Computed values

| Crystal | Space group | System | Method | Remark | Result | observed |
|---|---|---|---|---|---|---|
| Mn3FeS6 | R-3 | - | r2SCAN meta-GGA | - | net magnetic moment μ 0.70 μB/atom | - |
| Ti2TaC2 | C2/c | - | r2SCAN meta-GGA | - | cell volume per atom 12.5 Å³ per atom | - |
| NaSr2UF8 | I4/mmm | - | r²SCAN+U | the magnetic order is undecided | net magnetic moment μ 0.25 μB/atom | - |
| double perovskite yttrium nickel manganite | - | - | r²SCAN+U | - | calculated band gap 2.10 eV | optical gap 1.68 eV (assuming direct allowed transitions, at an unstated temperature, from a Tauc plot of absorption, on a polycrystal with some impurity phases) |
| Al2SiTe | I-42d | - | Boltzmann equation in r²SCAN | - | off-diagonal share of the lattice thermal conductivity at 300 K from r2SCAN Boltzmann transport 0.67 %; κ_L anisotropy (max/min) at 300 K from the r²SCAN phonon BTE 1.09; minimum over directions of the r2SCAN lattice thermal conductivity (LTC) at 300 K 14.8 W m-1 K-1; mean ratio of phonon line width to phonon frequency at 300 K (DFT-BTE, r2SCAN) 0.67 %; average lattice thermal conductivity at 300 K from the Boltzmann transport equation with r2SCAN 15.74 W m-1 K-1 | - |
| chalcopyrite zinc silicon diarsenide | I-42d | - | r²SCANh | without LO-TO splitting | highest-frequency Γ mode without LO–TO splitting 404 cm^-1 | - |
| Co3InSn2(30-31) surface | P6/mmm | - | DFT (PBEsol) | - | vacuum work function 4.49 eV | - |
| Cu2SnTe2Se | Imm2 | - | r²SCAN+rVV10 | - | bulk modulus B_0 58 GPa | - |
| La2MoO6 | I-42m | - | HSE06 hybrid DFT | - | calculated smallest valence-to-conduction band separation at the same k-point 5.31 eV; calculated band gap including spin-orbit coupling 5.17 eV; mass density 5.26 g cm⁻³; energy above the lowest-energy combination of other phases 63 meV per atom | band gap 3.65 eV (powder, absorption edge from reflection spectrum) |
| KGaH4 (potassium tetrahydrogallate) | Pnma | - | HSE06 hybrid DFT | - | calculated smallest valence-to-conduction band separation at the same k-point 6.36 eV | - |
| Rb2TlSbBr6 | Fm-3m | - | r²SCAN+rVV10 | - | net magnetic moment μ 0.00 μB/atom | - |
| CaEuTbNbO6(1-10) surface | P-1 | - | r2SCAN meta-GGA | may be polar | γ_surf 1.20 J/m² | - |
| Cr2TiSe4 | C2/m | - | r2SCAN meta-GGA | - | net magnetic moment μ 1.14 μB/atom | - |
| Fe3GaGe2(0001) surface | P6/mmm | - | r2SCAN meta-GGA | - | γ_surf 1.55 J/m² | - |
| SeF6 | R-3 | - | r²SCAN+rVV10 | - | bulk modulus B_0 13 GPa | - |
| Gd2NiAs2 | P63/mmc | - | r2SCAN meta-GGA | the magnetic order is undecided | net magnetic moment μ 0.00 μB/atom | - |
| SrGaGe(11-28) surface | P63/mmc | - | r2SCAN meta-GGA | - | γ_surf 0.70 J/m² | - |
| Ti3Si4 | Cmcm | - | r2SCAN meta-GGA | - | cell volume per atom 14.6 Å³ per atom | - |
| LaHfSbO6 | P312 | - | HSE06, with r²SCAN's spin-orbit correction | - | calculated absorber energy bandgap (E_g) in the photodiode 5.26 eV | - |
| Cs2Zn3SnP4 | Cm | temperature: 300 | HSE06 hybrid DFT | - | maximum directional lattice thermal conductivity κ_lat at T = 300 K (BTE with HSE06 force constants) 2.43 W m-1 K-1; HSE06-BTE average κ_lat at 300 K with no isotope scattering 1.67 W m-1 K-1; 4-phonon scattering normalised by total scattering for heat-transporting modes at 300 K (phonon Boltzmann equation, HSE06 hybrid DFT) 16.0 %; Λ at κ_cum/κ_L = 0.5 (HSE06 phonon BTE, 300 K) 19.3 nm; phonon thermal conductivity along a at 300 K from the BTE with HSE06 force constants 1.00 W m-1 K-1; HSE06-BTE κ_l ∥ b at 300 K 2.43 W m-1 K-1 | - |
| Sr2CaPd | Pnma | - | r²SCAN, from the Fermi surface | - | average plasma frequency 2.28 eV | - |
| Gd4AsSe3 | R-3m | - | r2SCAN meta-GGA | - | cell volume per atom 24.9 Å³ per atom | - |
| SrIn5O8(111) surface | F-43m | - | r2SCAN meta-GGA | - | γ_surf 0.72 J/m² | - |
| PbSnO3 (lead metastannate) | R-3 | - | strained cells' levels (r²SCAN, without spin-orbit coupling) | - | CBM deformation potential E_def 2.1 eV | - |
| SrZnAsF | P4/nmm | - | r2SCAN meta-GGA | - | BTE-calculated LTC along the a axis at 300 K using r2SCAN 4.87 W m-1 K-1; b-axis κ_l at T = 300 K obtained by solving the BTE with the r²SCAN functional 4.87 W m-1 K-1; c-axis lattice thermal conductivity at 300 K from the Boltzmann transport equation with r2SCAN 2.99 W m-1 K-1; κ-weighted median phonon MFP (r2SCAN, BTE, 300 K) 23.2 nm; average lattice thermal conductivity κ_L at 300 K without isotope scattering (Boltzmann transport equation, r2SCAN) 4.27 W m-1 K-1; fractional four-phonon contribution to the inverse lifetime of heat-carrying phonons at 300 K from Boltzmann transport theory at the r2SCAN level 7.0 % | - |
| HgCdTeSe | R3m | - | r2SCAN meta-GGA | - | EPC constant λ at a p-type doping level of 0.05 holes/atom (r2SCAN) 0.222; Allen–Dynes log-average phonon frequency (0.05 holes/atom, r2SCAN) 4.6 meV; superconducting T_c from an anisotropic r2SCAN calculation at a hole concentration of 0.05 per atom 0.0 K; r2SCAN superconducting transition temperature at a doping of 0.05 holes per atom 0.0 K | - |
| LiAgGeF6 | P-31c | - | HSE06 hybrid DFT | - | calculated band gap 4.62 eV | - |
| rutile FeF2 | P42/mnm | - | HSE06 hybrid DFT | - | calculated smallest valence-to-conduction band separation at the same k-point 3.86 eV | - |
| Al2V4O9 | P-3c1 | - | r2SCAN meta-GGA | - | mass density 4.69 g cm⁻³; energy above the lowest-energy combination of other phases 20 meV per atom; atomisation energy per atom 6.28 eV/atom | - |
| marcasite-type ruthenium ditelluride | - | - | Boltzmann equation in r²SCAN | - | off-diagonal share of the lattice thermal conductivity at 300 K from r2SCAN Boltzmann transport 0.17 %; κ_L anisotropy (max/min) at 300 K from the r²SCAN phonon BTE 1.24; lattice thermal conductivity along the least conductive direction at 300 K (BTE, r2SCAN) 21.18 W m-1 K-1; r2SCAN average phonon linewidth-to-frequency ratio at 300 K 0.2 %; orientationally averaged κ_lat at 300 K from r2SCAN 23.33 W m-1 K-1 | - |
| BaInAs | Pnma | - | r²SCAN+rVV10 | - | formation enthalpy -1.02 eV/atom | - |
| RaTa7O9 | P4/mmm | - | r2SCAN meta-GGA | - | net magnetic moment μ 0.00 μB/atom | - |